DFT results

Calculations on HfNbTi2Si4 (space group Pmmm) (external pressure of 7.5 GPa) with PET-OMAD-S (machine-learned potential) yield an average volume per atom of 14.5 Å³ per atom.

Calculations on MgAl2O4 (space group Cmcm) with MACE-MPA-0 (machine-learned potential) yield an average volume per atom of 8.8 Å³ per atom. Experiment gives MgAl2O4 (Fd-3m) a volume of 9.42 Å³/atom (diffraction).